Compound & Space group & System & Functional & Remark & Result & measured \\
\hline
Co7Mn & Fm-3m & - & r2SCAN+DMFT at 600 K with a fixed double counting & - & resistivity's change with a tenth of the assumed scattering rate 40 %; paramagnet's power factor at 600 K by DMFT 3.6 μW/(cm K²); paramagnet's electronic thermal conductivity at 600 K by DMFT 44.7 W/(m K) & - \\
ordered Cd0.5Zn0.5SnAs2 (211) surface & I-4 & - & r2SCAN+rVV10 & - & surface energy 0.75 J/m2 & - \\
CaB2C2 & I4/mcm & - & HSE06 & - & computed least direct gap 1.69 eV & - \\
ZrTi2Sb & Cmcm & - & G0W0 from r2SCAN & - & lifetime of electrons at 2 eV by G0W0 5.3 fs; inelastic mean free path of electrons at 2 eV by G0W0 0.9 nm; inelastic mean free path of electrons at 5 eV by G0W0 0.3 nm; lifetime of holes at 2 eV by G0W0 3.8 fs; inelastic mean free path of holes at 2 eV by G0W0 0.7 nm & - \\
Pd8Ge & I4/mmm & - & r2SCAN & - & shear modulus 30 GPa; Young's modulus 85 GPa & - \\
Sc5GeTe5 & C2/m & - & the Boltzmann equation for a metal (on r2SCAN's electron-phonon coupling, with PBEsol's spin-orbit correction) & - & mean free path of electrons at 300 K 10.3 nm; phonon-limited resistivity at 300 K 37.28 μΩ cm; resistivity at 300 K of a square wire 8 nm wide in r2SCAN, with any correction for spin-orbit coupling 56.1 μΩ cm; Drude lifetime of the electrons at 300 K in r2SCAN, with any correction for spin-orbit coupling 20.8 fs; ratio of the highest to the lowest resistivity by direction in r2SCAN, with any correction for spin-orbit coupling 1.21; phonon-limited resistivity at 300 K along the best direction in r2SCAN, with any correction for spin-orbit coupling 33.94 μΩ cm & - \\
AcPd2Ge2 & C2/c & - & r2SCAN & - & volume 21.3 Å³/atom & - \\
HgCd2Te3 & Cmc21 & (010) surface & r2SCAN+rVV10 & - & surface energy 0.29 J/m2 & - \\
chalcopyrite MgSiAs2 & I-42d & temperature: 300, mass of: As, mass: 31.0 & Boltzmann equation in r2SCAN, with As's mass set to 31 & - & mean lattice thermal conductivity at 300 K by the Boltzmann equation in r2SCAN, with one element's mass changed 22.12 W/(m K); lattice thermal conductivity in its best direction at 300 K by the Boltzmann equation in r2SCAN, with one element's mass changed 22.17 W/(m K); lattice thermal conductivity in its worst direction at 300 K by the Boltzmann equation in r2SCAN, with one element's mass changed 22.09 W/(m K); ratio of the best direction's lattice thermal conductivity to the worst's at 300 K by the Boltzmann equation in r2SCAN, with one element's mass changed 1.00; mean lattice thermal conductivity with one isotope of each element at 300 K by the Boltzmann equation in r2SCAN, with one element's mass changed 22.57 W/(m K); mean width of the phonons, as a share of their frequency, at 300 K by the Boltzmann equation in r2SCAN, with one element's mass changed 0.65 % & - \\
Ga2Ca3Si3O12 garnet (110) surface & - & - & r2SCAN & - & surface energy 1.72 J/m2 & - \\
orthorhombic bismuth tungstate & Pca21 & - & r2SCAN & without LO-TO splitting & highest zone-center phonon frequency 985 cm-1 & highest zone-centre phonon 816 cm⁻¹ (orthorhombic Aurivillius, powder, 300 K, Raman) \\
VCa5N5 & Pbcm & - & r2SCAN & - & volume 15.3 Å³/atom & volume 15.46 Å³/atom (295 K, diffraction) \\
Ag2HgSiSe2S2 & C2 & - & r2SCAN & - & computed band gap 0.65 eV & - \\
CuLu3O6 & P-1 & - & HSE06 & - & computed least direct gap 2.43 eV; computed band gap with spin-orbit coupling 2.00 eV; density 9.25 g/cm³; energy above competing phases 61 meV/atom & - \\
ordered BeGe0.5Si0.5P2 & I-4 & - & r2SCAN+rVV10 & - & volume 17.0 Å³/atom & - \\
Li2NiTi4O4(PO4)4 & P-1 & - & r2SCAN+U & - & shear modulus 66 GPa; Young's modulus 167 GPa & - \\